DFT results

rVV10 predicts that La3H3I2ClBr3 (Cm) has a minimum optical phonon frequency ω_min at the Γ point (imaginary modes negative) of 58.25 1/cm.
hybrid DFT (HSE06) predicts that ordered ZnZr0.5Ti0.5O3 (R3) has a calculated minimum direct band gap of 5.032 eV.
HSE12s gives Cu10InSn (C2/m) (-2.4% biaxial strain in the (010) plane) (remark: doubtful) an electronic density of states near the Fermi level (within about 0.4 eV) of 0.207 states/eV per atom.
optB88-vdW predicts that ordered Cs0.25Rb0.75Sr0.5Ca0.5As (Fmm2) has a calculated band-gap energy of 0.99 eV.
DD-r²SCANH gives NaRa2O6I (Fm-3m) a calculated minimum direct band gap of 5.617 eV.
hybrid DFT (HSE06) predicts that fergusonite LuNbO4 (-1% biaxial strain in the (001) plane) has a calculated minimum direct band gap of 5.423 eV, an E_strain of 1.566 meV/atom and an average in-plane normal stress (+ tensile, − compressive) of -2.272 GPa.
DFT (r2SCAN) predicts that Ga2Al3As5 (Imm2) has a cell length a of 4.015 Å, a b-axis lattice constant of 20.06 Å, a lattice parameter c of 5.672 Å, a crystallographic density D_x of 4.326 g/cm3 and a ⟨d_NN⟩ of 2.455 Å.
vdW-DF-cx gives Au2ZnGeTe4 (I-4) a formation energy from the elements of 0.10 eV/atom.
HSE03 gives MgRuO4 (P2/c) a calculated band-gap energy of 0.00 eV.
HSE12s gives Ir5Pt (Cmmm) an electronic density of states near the Fermi level (within about 0.2 eV) of 0.796 states/eV per atom, a Hill shear modulus of 220.9 GPa, a Hill-averaged Young's modulus of 555.5 GPa, a Hill-averaged Poisson ratio of 0.257, a longitudinal sound velocity v_l (polycrystalline) of 5.449 km/s and a polycrystalline shear wave velocity of 3.115 km/s.
DFT (r2SCAN) predicts that Ga2NAs (R3m) (at 3 GPa) has a relative volume variation of -2.775 %.
SG4 gives CaAu2 (Imma) a cell volume per atom of 21.7 A^3/atom. In the lab, it shows a volume of 21.88 Å³/atom (diffraction).
WC predicts that CsLuSTe (R3m) has a formation energy from the elements of -1.56 eV/atom.
DFT (LDA) gives 1T-VSe2 (P-3m1) (-1.6% biaxial strain in the (0001) plane) (remark: doubtful; without LO-TO splitting) a maximum zone-center phonon frequency (no LO-TO splitting) of 378 1/cm.
SevenNet-l3i5 (machine-learned potential) predicts that Ta2WNbP4 (P-6m2) has an elastic stiffness constant C44 of 161.8 GPa, a Hill-averaged Poisson ratio of 0.284, a longitudinal sound velocity v_l (polycrystalline) of 6.112 km/s, a polycrystalline shear wave velocity of 3.356 km/s and an elastic Debye temperature θ_D of 445.2 K.
RS-DDH gives ordered BeSn0.5Ge0.5As2 (I-4) (-1% biaxial strain in the (001) plane) a calculated minimum direct band gap of 1.467 eV.